First-principles data

* orthorhombic lithium vanadium oxyphosphate: r2SCAN+U bulk modulus B0 110 GPa
* Hf₅BSb₃ [P6₃/mcm]: r2SCAN bulk modulus B0 132 GPa
* takedaite (tricalcium diborate): r2SCAN bulk modulus B0 97 GPa
* SbAs [R3m]: r2SCAN+D4 bulk modulus B0 43 GPa
* Hf4Fe4Ge7 [I4/mmm]: r2SCAN bulk modulus B0 140 GPa
* delafossite copper(I) gallium oxide [R3̄m]: r2SCAN+U bulk modulus B0 172 GPa [lab value: bulk modulus 202 GPa (delafossite, powder)]
* ScCrO4 [Cmmm]: r2SCAN+U bulk modulus B0 201 GPa
* Hf₂Ti₃C₄ [C2/m]: r2SCAN bulk modulus B0 202 GPa
* La3Se4 [I-43d]: r2SCAN bulk modulus B0 68 GPa
* ordered Hf₀.₂₅Zr₀.₇₅C [R3̄m]: r2SCAN bulk modulus B0 234 GPa
* CoGa4 [R-3m]: r2SCAN bulk modulus B0 78 GPa
* SrZn2N2 [P-3m1]: r2SCAN bulk modulus B0 122 GPa
* HfFeGe [P6̄2m]: r2SCAN bulk modulus B0 146 GPa
* K2NiF4-type distrontium titanate: r2SCAN+rVV10 bulk modulus B0 144 GPa
* AgCd₂BS₄ [Pmn2₁]: r2SCAN bulk modulus B0 70 GPa
* Y₇In₃N₂ [Cmmm]: PBEsol bulk modulus B0 81 GPa
* Sc₂Mo [Cmcm]: r2SCAN bulk modulus B0 72 GPa
* Ca4Al6O12S [I-43m]: r2SCAN+rVV10 bulk modulus B0 97 GPa
* Sr₂MnMoO₆ [P2₁/c]: r2SCAN+U bulk modulus B0 136 GPa
* CaBi4O9 [Cmc21]: r2SCAN+rVV10 bulk modulus B0 73 GPa
* BaZnOTe [R3m]: r2SCAN bulk modulus B0 48 GPa
* HoAl₃Cl₁₂ [P3₁12]: r2SCAN+rVV10 bulk modulus B0 9 GPa
* zirconium sulphate [Pnma]: r2SCAN bulk modulus B0 83 GPa
* Pr4Ni2InB6 [R-3m]: r2SCAN bulk modulus B0 96 GPa
* germanium oxide [I4̄3m]: r2SCAN bulk modulus B0 23 GPa [lab value: GeO2 (amorphous): bulk modulus 23.9 GPa]
* Ga2GeTe [I-42d]: PBEsol bulk modulus B0 52 GPa
* Zr₂Zn [I4/mmm]: PBEsol bulk modulus B0 106 GPa
* BeGaAlTe4 [I-4]: r2SCAN bulk modulus B0 38 GPa
* dihafnium selenide [P6₃/mmc]: r2SCAN bulk modulus B0 124 GPa
* K₃TiSe₃ [P2₁/c]: r2SCAN+rVV10 bulk modulus B0 23 GPa
* Cu2CdGeSe3S [Cm]: r2SCAN+rVV10 bulk modulus B0 70 GPa
* L10 PdZn [P4/mmm]: r2SCAN bulk modulus B0 162 GPa